Comparing methods with experiment: lattice constant a

cubic HfO2: calculated: DFT-PBE 5.081 Å; DFT (LDA) 4.985 Å; DFT-r2SCAN 5.034 Å; DFT-PBEsol 5.021 Å | measured: 5.12 Å (fluorite)
CdSiP2 (I-42d): calculated: r2SCAN0 5.675 Å; DFT-PBEsol 5.644 Å; DFT-PBE 5.72 Å; rev-vdW-DF2 5.692 Å; DFT-r2SCAN 5.694 Å; DFT-HSE06 5.693 Å; AM05 5.644 Å; PBE0 5.689 Å | measured: 5.678 Å (chalcopyrite, 298 K); 5.679 Å (chalcopyrite, 298 K); 5.68 Å (chalcopyrite)
AuCuSn2 (P-3m1): calculated: DFT-PBEsol 4.231 Å; DFT-PBE 4.31 Å | measured: 4.26 Å (single crystal, X-ray diffraction)
MgZn2-type KNa2: calculated: DFT-PBEsol 7.33 Å; DFT-r2SCAN 7.456 Å | measured: 7.5 Å (C14); 7.48 Å (MgZn2 type (C14)); 7.49 Å (diffraction)